First-principles data

SrCa3S [#221] by AM05 -> cell volume per atom 34.9 Å3/atom
PbZrSrBaO6 [#216] by MACE-MPA-0 (machine-learned potential) -> cell volume per atom 15.6 Å3/atom
TiHf3N4 [#166], biaxially strained by +2.4% in the (10-10) plane by PBEsol -> cell volume per atom 11.3 Å3/atom
Al2InP3 [#156], at 8 GPa by PBE -> cell volume per atom 20.7 Å3/atom
TiO2 [#137] by PBE -> cell volume per atom 10.2 Å3/atom [lab value: TiO2 (P42/mnm): volume = 10.38 Å³/atom (diffraction)]
Pt3Co2Si10 [#139], biaxially strained by -2.4% in the (001) plane by SevenNet-l3i5 (machine-learned potential) -> cell volume per atom 14.4 Å3/atom
Ti2CaBaO6 [#123], uniaxial strain ∥ [001]: -1% by rigid-ion Morse (force field) -> cell volume per atom 12.1 Å3/atom
NiAs-type NiTe [P63/mmc], -3% uniaxial strain along [0001] by LDA -> cell volume per atom 17.3 Å3/atom [lab value: unstrained NiTe (P63/mmc): volume = 18.15 Å³/atom (diffraction)]
TaYBr7F [#1] by SevenNet-l3i5+D3(BJ) (machine-learned potential) -> cell volume per atom 31.5 Å3/atom
Nb2Ag2O3Se3 [#146], at 4 GPa by SevenNet-l3i5 (machine-learned potential) -> cell volume per atom 17.7 Å3/atom
LiY2ZnIn2 [P-6m2] by PBE -> cell volume per atom 23.4 Å3/atom
Zn5CdO6 [#8] by BLYP -> cell volume per atom 13.5 Å3/atom
Al4Ru8Nb3Ti [#166], biaxially strained by +2.4% in the (0001) plane by MS2 -> cell volume per atom 14.8 Å3/atom
SnHfO4 [#123], at 12 GPa by PBEsol -> cell volume per atom 10.4 Å3/atom
Fe7Pt [Cmmm] by EAM (force field) -> cell volume per atom 11.8 Å3/atom
TiHfO4 [#12], uniaxial strain ∥ [010]: +3% by PBE -> cell volume per atom 13.1 Å3/atom
GaN, biaxially strained by +3.6% in the (0001) plane by r²SCAN -> cell volume per atom 12.1 Å3/atom [lab value: unstrained GaN (P63mc): volume = 11.52 Å³/atom (diffraction)]
Ti3MoS7Se [P3m1], +3.6% uniaxial strain along [11-20] by PBE+D3(BJ) -> cell volume per atom 18.6 Å3/atom
PdMg6Sb [#38] by PET-OMat-S (machine-learned potential) -> cell volume per atom 21.3 Å3/atom
Th2BiO2I [P4mm] by LDA -> cell volume per atom 21.6 Å3/atom
Na2HCl [#166], biaxially strained by -2.4% in the (0001) plane by MACE-MPA-0 (machine-learned potential) -> cell volume per atom 17.9 Å3/atom
SrN2 [I4/mmm] by PET-OMAD-S (machine-learned potential) -> cell volume per atom 14.7 Å3/atom
MgZnO2 [R-3m], +2.4% uniaxial strain along [0001] by rigid-ion Morse (force field) -> cell volume per atom 9.4 Å3/atom
awaruite (Ni3Fe), uniaxial strain ∥ [111]: +0.5% by MACE-MPA-0 (machine-learned potential) -> cell volume per atom 11.2 Å3/atom [lab value: unstrained Ni3Fe (Pm-3m): volume = 11.14 Å³/atom (diffraction)]